Benchmark for BaAgSb (P63/mmc)

Lattice constant c: calculated: DFT (r2SCAN) 9.326 Å; DFT (PBEsol) 9.133 Å | lab: 9.177 Å (diffraction)
Lattice constant a: calculated: DFT (r2SCAN) 4.861 Å; DFT (PBEsol) 4.796 Å | lab: 4.837 Å (diffraction)
Volume: calculated: PET-MAD-S 1.6 (machine-learned potential) 31.73 Å³/atom; SevenNet-0+D3(BJ) (machine-learned potential) 30.89 Å³/atom; DFT (r2SCAN) 31.83 Å³/atom; PET-OMAD-S (machine-learned potential) 30.45 Å³/atom; DFT (LDA) 29.4 Å³/atom; SOGGA 29.87 Å³/atom; HSEsol 30.61 Å³/atom; hybrid DFT (HSE06) 31.91 Å³/atom; DFT (PBEsol) 30.34 Å³/atom; optB88-vdW 32.76 Å³/atom; revPBE0 32.51 Å³/atom; PET-OMat-S (machine-learned potential) 32.5 Å³/atom; DFT (PBE) 32.24 Å³/atom; PBEsol+D3(BJ) 28.79 Å³/atom | lab: 30.99 Å³/atom (diffraction)